| Formula | Symmetry | System | Functional | Remark | Result | expt. |
|---|---|---|---|---|---|---|
| Sr2Co2O5 | P4/mmm | no spin | PBE | - | a-axis length 5.365 Å; lattice constant c 3.786 Å; calculated density 5.686 g cm⁻³; mean nearest-neighbour (NN) spacing 2.040 Å | - |
| A15 Nb3Si | - | at 6 GPa | r2SCAN | - | a-axis length 5.044 Å; calculated density 7.939 g cm⁻³; mean nearest-neighbour (NN) spacing 2.596 Å; shortest center-to-vertex distance in the Nb coordination polyhedron 2.522 Å; maximum distance from Nb to its first-shell neighbors 3.089 Å; volume change -2.971 % | Nb3Si (A15, Pm-3n) at ambient pressure: a = 5.12 Å (metastable, made by explosive compression); Nb3Si (Ti3P type, P42/n) at ambient pressure: density = 7.53 g/cm³ |
| ordered Hf0.25Zr0.25Ti0.5GeSi | C222, No. 21 | uniaxial [010] strain of +1.5% | r2SCAN | - | a-axis length 8.635 Å; lattice parameter b 8.981 Å; lattice constant c 5.014 Å; calculated density 6.562 g cm⁻³; mean nearest-neighbour (NN) spacing 2.653 Å; shortest center-to-vertex distance in the Ti coordination polyhedron 2.681 Å | - |
| Cd2SSe | P-4m2 | - | PBEsol | - | a-axis length 4.215 Å; lattice constant c 5.960 Å; calculated density 5.267 g cm⁻³; mean nearest-neighbour (NN) spacing 2.561 Å; shortest center-to-vertex distance in the Cd coordination polyhedron 2.540 Å; maximum distance from Cd to its first-shell neighbors 2.624 Å | - |
| Si2GeP4 | P21/m | +4.5% uniaxial strain along [001] | r2SCAN | - | a-axis length 9.668 Å; lattice parameter b 3.668 Å; lattice constant c 10.27 Å; calculated density 2.678 g cm⁻³; mean nearest-neighbour (NN) spacing 2.259 Å; shortest center-to-vertex distance in the Ge coordination polyhedron 2.330 Å | - |
| Ru3NiSi3 (ruthenium nickel silicide) | Pnma, No. 62 | - | PBE | - | a-axis length 5.057 Å; lattice parameter b 4.084 Å; lattice constant c 16.88 Å | - |
| LaCrGe3 (lanthanum chromium germanide) | P6_3/mmc, No. 194 | ferromagnetic | PBE | - | a-axis length 6.210 Å; lattice constant c 5.766 Å; calculated density 7.050 g cm⁻³; mean nearest-neighbour (NN) spacing 2.635 Å | LaCrGe3 (P63/mmc): a = 6.198, c = 5.765 Å (polycrystal, 295 K, powder X-ray diffraction) |
| TaVO5 (tantalum vanadium oxide) | P2/m, No. 10 | - | r2SCAN | doubtful | a-axis length 5.116 Å; lattice constant c 12.19 Å | - |